With PET-MAD-S 1.6 (machine-learned potential), we obtain for Ga2BAsSb2 in I-4m2 (remark: without LO-TO splitting) a highest zone-center phonon frequency of 386 cm-1.
With MACE-MPA-0+D3(BJ) (machine-learned potential), we obtain for huntite-type Sc3YB4O12 a bulk modulus of 147 GPa.
With rev-vdW-DF2, we obtain for BaFe2P2 in I4/mmm (at 10 GPa) a density of states within about 0.2 eV of the Fermi level of 0.479 states/eV per atom.
With WC, we obtain for Co8Nb2TaTi in R3m (+3% biaxial strain parallel to (0001)) a density of states within about 0.4 eV of the Fermi level of 1.560 states/eV per atom.
In the lab, unstrained KNbO3 (Amm2) shows an electronic permittivity of 4.69 and a refractive index of 2.2 (single crystal, at 633 nm). With GGA-PBEsol, we obtain for KNbO3 in P4mm (-2.25% uniaxial strain along [110], other dimensions held) a lowest optical phonon at the zone centre (negative if imaginary) of 48.35 cm⁻¹, a mean electronic relative permittivity of 5.678 and a long-wavelength refractive index (mean over directions) of 2.383.
With rigid-ion Morse (force field), we obtain for alpha-AlLiO2 (+1% biaxial strain parallel to (0001), zero out-of-plane strain) an energy relative to the unstrained cell of 2.761 meV/atom and a mean in-plane stress, positive in tension of 5.438 GPa.
Calculations on NbPI in P-6m2 (+1.5% biaxial strain parallel to (0001)) with r2SCAN+rVV10 yield a density of states within about 0.2 eV of the Fermi level of 1.023 states/eV per atom.
Calculations on Sn8AuSb in C222 (+1.5% biaxial strain parallel to (001)) with GGA-PBEsol yield a calculated band gap of 0.00 eV.
Calculations on InBSb2 in P3m1 with GGA-PBEsol yield a volume of 25.0 Å³/atom.
Calculations on NbWAl10 in P312 (-1.5% biaxial strain in the (0001) plane) with WC yield a calculated band gap of 0.00 eV.
Calculations on TiSiC2 in P3m1 with rSCAN (remark: doubtful) yield a mean electron effective mass of 0.94 m_e.
Calculations on W2BiTlO6 in Pmm2 with r²SCAN yield a formation energy of -1.53 eV/atom.
With GGA-PBEsol, we obtain for Ni2Ge in Pnma (-2.25% biaxial strain parallel to (001)) a density of states within about 0.4 eV of the Fermi level of 0.495 states/eV per atom, an energy relative to the unstrained cell of 9.819 meV/atom and a mean in-plane stress, positive in tension of -5.505 GPa.
Calculations on a 2D slab of MoNbSe2Te2 (both in-plane lattice constants changed by -3%) with MACE-MPA-0 (machine-learned potential) yield an energy relative to the unstrained cell of 16.91 meV/atom and a mean in-plane stress, positive in tension of -2.680 N/m.
Calculations on NbSi4CGe4 in R3m with PET-OMat-S (machine-learned potential) (remark: doubtful: it includes the strain energy of another functional's geometry) yield a formation energy of 0.33 eV/atom.
When MgCl2 (R-3m) is measured, the band gap is 7.5 eV (estimated from Cl K X-ray emission and absorption spectra). With GW (G0W0 from PBE), we obtain for CdI2-type MgCl2 a calculated smallest direct gap of 8.173 eV.
With BLYP, we obtain for Al2IrCo in P4/mmm a net magnetic moment of 0.05 μB/atom.
With DFT-LDA, we obtain for Sr3FeN3 in P63/m (on the lattice of Ba3FeN3) a net magnetic moment of 0.00 μB/atom.
With SevenNet-l3i5 (machine-learned potential), we obtain for AlGa2As3 in P3m1 a bulk modulus of 61 GPa.
Calculations on rhombohedral AlBiO3 in R3c ([0001] axis strained uniaxially by +2.4%) with GGA-PBEsol yield a calculated band gap of 2.88 eV.
Calculations on H2TaNbO6 in R3 with GGA-PBEsol yield a calculated smallest direct gap of 2.788 eV.
Calculations on Cu2LiKBr6 in I-4m2 (pressurized to 1.5 GPa) with r²SCAN yield a density of states within about 0.2 eV of the Fermi level of 0.211 states/eV per atom.
Calculations on a sheet of CrSe2 (+4% uniaxial strain in its plane, at right angles to a shortest lattice vector, other dimensions held) with LDA (VWN) yield a density of states within about 0.2 eV of the Fermi level of 0.836 states/eV per atom, a spin polarisation near the Fermi level of 87.41 % and a largest spin moment on one atom of 2.337 μB.
Calculations on SnTiBa2O6 in P4/mmm with GGA-PBE yield a formation energy of -2.63 eV/atom.
With r²SCAN, we obtain for Cd3HgS2Se2 in P3m1 (+2% biaxial strain parallel to (0001)) a volume of 27.9 Å³/atom.
Calculations on Ta2LiKO6 in R3 with r²SCAN (remark: without LO-TO splitting) yield a highest zone-center phonon frequency of 950 cm-1.
With MACE-MPA-0 (machine-learned potential), we obtain for Ti3PbBa2O9 in Cmm2 a bulk modulus of 71 GPa.
Calculations on ordered Na0.5Li0.5Se in P-6m2 with GGA-PBEsol yield a highest zone-centre vibration of the computed cell of 259.2 cm⁻¹ and an energy relative to the P3m1 order with 50% unlike pairs of 0.408 meV/atom.
Measurements on unstrained V2Mn2O7 (beta, monoclinic thortveitite-like, C2/m) find a band gap of 1.75 eV (powder, UV-vis diffuse reflectance). With r²SCAN, we obtain for thortveitite-type V2Mn2O7 (+3% biaxial strain parallel to (100), zero out-of-plane strain) (remark: doubtful) a calculated band gap of 0.69 eV.
With LAK, we obtain for Cd5Hg3S7Se in R3m a calculated smallest direct gap of 0.344 eV.
Calculations on VCuTeSe in Pmm2 with MACE-MPA-0 (machine-learned potential) (remark: doubtful: it relaxed to a cell whose proportions differ from the given one's by over 8%) yield a formation energy of -0.21 eV/atom.
Experimentally, Pd0.5Co0.5 (alloy) has a band gap of 0 eV (metallic, no gap). Calculations on PdCo in P-6m2 with RPBE yield a calculated band gap of 0.00 eV.